DFT (PBEsol) run on monoclinic CrTi2VC4 (C2/m, monoclinic), (100)-plane biaxial strain: -0.8% finished: N(E) within ~0.2 eV of EF = 0.436 states/eV per atom, strain-induced change in total energy = 2.257 meV atom⁻¹, half-trace of the in-plane stress tensor (compression negative) = -5.085 GPa
PET-OMat-S (machine-learned potential) run on cubic VFeCoGe (F-43m, cubic), under uniaxial strain of -0.75% in the [111] direction finished: V/N = 12 Å3/atom
DFT (PBE) run on tetragonal PbTi2SnO6 (P4/mmm, tetragonal), under 3 GPa (remark: doubtful) finished: effective mass of electrons = 0.66 m_e
r2SCAN meta-GGA run on VNb3N4 (R-3m) finished: N(E) within ~0.2 eV of EF = 0.594 states/eV per atom
DFT (PBEsol) run on tetragonal Ba3SnS5 (I4/mcm, tetragonal), (001)-plane biaxial strain: +3% finished: out-of-plane strain normal to (001) = -2.738 %
DFT (PBE) run on orthorhombic Fe2SiO4 (Fmm2, orthorhombic) finished: net spin moment = 0.0 μB/atom
DFT (PBEsol) run on orthorhombic Ti2N2O (Cmc2_1, orthorhombic), under uniaxial strain of +1.5% in the [100] direction, other dimensions fixed finished: computed smallest direct gap = 2.133 eV
r2SCAN meta-GGA run on ZrTiSe2Te2, sheet (remark: without LO-TO splitting) finished: top zone-centre optical mode = 279 1/cm
MACE-MPA-0 (machine-learned potential) run on orthorhombic Cu2ZnTiS4 (Pmn2_1, orthorhombic) finished: formation energy per atom = -0.7 eV atom⁻¹
MACE-MPA-0 (machine-learned potential) run on orthorhombic GeSi3O8 (Immm, orthorhombic), under 4 GPa finished: minimum optical phonon frequency ω_min at the Γ point (imaginary modes negative) = 211.3 1/cm
LAK run on orthorhombic HfGeSi2O8 (Immm, orthorhombic) finished: formation energy per atom = -2.7 eV atom⁻¹
DFT (PBEsol) run on tetragonal Hf2VCN2 (I4mm, tetragonal) (remark: not the ground state) finished: directionally averaged resistivity–mean free path product = 9.175 10⁻¹⁶ Ω m², in-plane ρλ product = 7.143 10⁻¹⁶ Ω m², ρλ product along [001] = 21.27 10⁻¹⁶ Ω m²
rigid-ion Morse (force field) run on MgZnO2 (Cm) finished: bulk elastic modulus = 134 GPa
WC run on L21 Ni2MnIn finished: V/N = 13 Å3/atom [experiment: volume = 14.01 Å³/atom (diffraction)]
DFT (PBE) run on tetragonal RuNi6Al (P4/mmm, tetragonal), under uniaxial strain of +0.8% in the [110] direction finished: mean lateral strain ε_lat = -0.301 %
r2SCAN meta-GGA run on wurtzite SiC finished: static εr = 10 [experiment: SiC (4H, P63mc): static permittivity = 10 (300 K)]
PET-MAD-S 1.6 (machine-learned potential) run on rhombohedral K6NbPSe8 (R3, rhombohedral) finished: formation energy per atom = -1.2 eV atom⁻¹
DFT (PBE) run on α-Ga2O3 finished: minimum optical phonon frequency ω_min at the Γ point (imaginary modes negative) = 143.5 1/cm, average high-frequency dielectric constant = 4.487, long-wavelength index of refraction (isotropic average) = 2.118, birefringence Δn (ne − no) = -0.027 [experiment: electronic permittivity = 3.69 (α, corundum); Ga2O3 (R-3c): refractive index = 2.01 (film, 269 nm, at 633 nm, spectroscopic ellipsometry)]
r2SCAN meta-GGA run on Bi2Os2O7 pyrochlore, (001)-plane biaxial strain: -0.75% finished: V/N = 13 Å3/atom
SevenNet-l3i5 (machine-learned potential) run on BiSbTe3, free-standing 2D crystal finished: formation energy per atom = -0.2 eV atom⁻¹
MACE-MPA-0 (machine-learned potential) run on Al3GaAs4 (P-43m), -1.5% biaxial strain in the (111) plane finished: V/N = 23 Å3/atom
PET-OMat-S (machine-learned potential) run on rhombohedral Ni4GeSi3 (R3, rhombohedral) finished: bulk elastic modulus = 163 GPa
DFT (PBEsol) run on cubic MoRu2Al (Fm-3m, cubic) finished: elastic stiffness c44 = 119.3 GPa, Poisson's ratio (Voigt–Reuss–Hill average) = 0.338, polycrystalline longitudinal elastic wave velocity vl = 6.361 km/s, speed of sound (shear waves, polycrystal) = 3.147 km/s, Debye temperature from elastic constants = 437.9 K
HSE06@PBE run on rhombohedral Tl6TeO6 (R-3, rhombohedral) finished: computed bandgap energy = 2.4 eV